Calculated properties

compound & symmetry & case & method & remark & result & experimental value \\
\hline
rhombohedral LaYBi₂(11-20) & R-3m & film 9.1 angstroms in thickness & HSE & doubtful: the gap is so narrow that the bands may be crossed or inverted & theoretical Eg^dir 0.478 eV & - \\
orthorhombic BeCd₄Te₅ & Imm2 & - & mBEEF & - & direction-averaged hole mass mh (harmonic mean) 0.268 m0 & - \\
trigonal Mg₆IrPd₂ & P-3m1 & V_Pd⁰ defect, relative to the pure elements, supercell of 36 atoms & SCAN & doubtful: it includes the strain energy of another functional's geometry & defect formation energy 2.30 eV & - \\
orthorhombic ZnGeN2 & Pna21 & B substituting for Ge, 1 in 8 & GGA-PBEsol & - & theoretical widest band gap in the vicinity of the Fermi level 1.989 eV; theoretical energy gap between occupied and unoccupied states 0.000 eV & undoped ZnGeN2 (Pna21): band gap 3.2 eV (powder, diffuse reflectance at room temperature) \\
monoclinic Sc₂Te₃ & P2₁/m & - & SevenNet-l3i5 (machine-learned potential) & - & B0 30 GPa & - \\
NaMnSi₂O₆ pyroxene(001) & - & film 10.4 angstroms in thickness & r2SCAN+rVV10 & - & net spin moment 0.40 μ_B/atom & - \\
orthorhombic Ba₂Pd₃Ga₄Sn & C222 & V_Ga⁰ defect (site 1 of 3), supercell size: 30 atoms & r²SCAN & - & average DOS within approximately ±0.4 eV of the Fermi level 0.487 states/eV per atom & - \\
cubic NbGe(001) & P2₁3 & film 15.3 angstroms in thickness & DFT-LDA & - & E_vac − EF 4.37 eV & - \\
monoclinic Ga₂AlAsSe₃(010) & Cm & film 7.7 angstroms in thickness & MGGAC & doubtful: the cells may differ in a second way, such as a distortion that only some of them made, so their differences needn't come from the stated change & electron affinity χ 4.09 eV & - \\
trigonal RuRh(10-11) & P-3m1 & film 9.0 angstroms in thickness & r2SCAN+SOC & - & theoretical band gap 0.00 eV & - \\
rhombohedral Co₂AgAl₄ & R-3m & - & PBEsol+DMFT & - & largest persistent d-electron local moment in the paramagnet 0.345 μ_B; largest instantaneous d-electron local moment 1.382 μ_B; mass enhancement m*/m 1.632 & - \\
monoclinic AuSn₃Sb(100) & P2₁/c & film 9.6 angstroms in thickness & MS-B86bl & - & E_vac − EF 4.17 eV & - \\